Computed values

## Mo1 Nb1 Ta7 (Imm2)
r2SCAN+D3(BJ) results
volume: 17.5 Å³ per atom

## La2PtCu3 (Fmmm), Au substituting for Pt, 1 in 6
SevenNet-0 (machine-learned potential) results
substitution energy: 0.61 eV

## Cd2 Hg1 S4 Zn1 (Pm)
hybrid DFT (HSE06) results
calculated widest gap near the Fermi level: 1.790 eV
calculated gap between filled and empty levels: 1.790 eV

## Fe1 Rb1 S2(001) slab (C2/c), 4.8 Å film
DFT (PBEsol) results
net moment: 0.73 μB per atom

## Al3 As1 Ga5 Sb7 (Pmm2), neutral gallium vacancy (VGa) (site 2 of 3), 32-atom cell
DFT (PBEsol) results
calculated gap between filled and empty levels: 0.000 eV

## Ca2V2O7 (C2/m), (110) surface, 16.7 Å film
DFT (PBEsol) results
electron affinity: 3.68 eV

## Mn3Pt12Ga (P4/mmm)
DFT (PBEsol) results
elastic constant C13: 203.9 GPa
elastic constant C33: 343.2 GPa
elastic constant C44: 117.1 GPa
largest spin moment on one atom: 3.736 μB
Poisson's ratio (Hill average): 0.331

## keithconnite (Pd$_{20}$Te$_7$), gallium substituting for palladium (GaPd) (site 1 of 4), 1 in 20
DFT (r2SCAN) results
lattice constant a: 12.05 Å
lattice constant c: 11.26 Å
mean distance from the doped site to its 10 nearest neighbours: 2.758 Å
change in volume per atom: 1.590 %

## Ag1 Au1 Sb2 Te2 (Cm)
PBEsol+D3(BJ) results
density of states within about 0.4 eV of the Fermi level: 0.333 states/eV per atom

## C3 Mo2 W4(010) slab (Cm), 4.5 Å film
hybrid DFT (HSE06) results
calculated band gap: 0.00 eV

## Al2 Co3 Fe1 (P4/mmm), neutral cobalt vacancy (VCo) (14-fold site), 24-atom cell
r2SCAN+rVV10 results
remark: doubtful
density of states within about 0.4 eV of the Fermi level: 0.296 states/eV per atom
spin polarisation near the Fermi level: 3.11 %
net spin moment of the cell: 19.39 μB
largest spin moment on one atom: 3.056 μB

## LaAu2AgAl2 (P-3m1), neutral Au-on-Al antisite, 24-atom cell
hybrid DFT (HSE06) results
density of states within about 0.4 eV of the Fermi level: 0.392 states/eV per atom

## RbCuF3, (100) film, about 12 Å thick, with H for the outermost F
hybrid DFT (HSE06) results
remark: doubtful
electron affinity: 5.29 eV

## Ag6 As1 O8 Sb1 (P23)
DFT (r2SCAN) results
density of states within about 0.4 eV of the Fermi level: 0.331 states/eV per atom

## tetragonal Nb$_4$N$_3$, fluorine substituting for nitrogen (FN) (site 1 of 2), 1 in 15
hybrid DFT (HSE06) results
substitution energy: 0.93 eV

## Ag2 Au2 Mg3(11$\bar{2}$0) slab (R$\bar{3}$m), 9.2 Å film
DFT (PBEsol) results
remark: doubtful
density of states within about 0.2 eV of the Fermi level: 0.301 states/eV per atom

## MgZr6Sn (P-6m2), Sc substituting for Zr (site 1 of 2), 1 in 18
DFT (r2SCAN) results
lattice constant a: 6.334 Å
lattice constant c: 5.169 Å
mean distance from the doped site to its 12 nearest neighbours: 3.173 Å
change in volume per atom: 0.120 %

## Pt14 Ta1 V1 (P4/mmm), neutral platinum vacancy (Vac$_{Pt}$) (site 2 of 5), 32-atom cell, from the pure elements
DFT (r2SCAN) results
defect formation energy: 0.62 eV

## CuCNS (P63mc), Rh substituting for Cu, 25% Rh
DD-r2SCANH results
calculated widest gap near the Fermi level: 0.988 eV
calculated gap between filled and empty levels: 0.000 eV
net spin moment of the cell: 0.080 μB
largest spin moment on one atom: 0.061 μB
observed: undoped CuCNS (P63mc): band gap = 3.6 eV

## Pb2 Pd1, (100)-cut slab, about 14 Å thick, with Ge for the outermost Pb
r2SCAN+SOC results
work function: 4.60 eV

## Hf1 O8 Ti1 W2 (Imm2)
PET-OMAD-S (machine-learned potential) results
volume: 11.3 Å³ per atom

## Al10 Au1 Cu1 Ni4 (C2)
PET-OMat-S (machine-learned potential) results
bulk modulus: 122 GPa

## Cu1 S1 Tl1 (P4/nmm), nitrogen substituting for sulfur (NS), 1 in 8
DFT (LDA) results
remark: doubtful: it includes the strain energy of another functional's geometry
substitution energy: 2.52 eV

## K4 N6 O12 Ru1 (R$\bar{3}$)
LC-ωPBE results
calculated widest gap near the Fermi level: 9.772 eV
calculated gap between filled and empty levels: 9.772 eV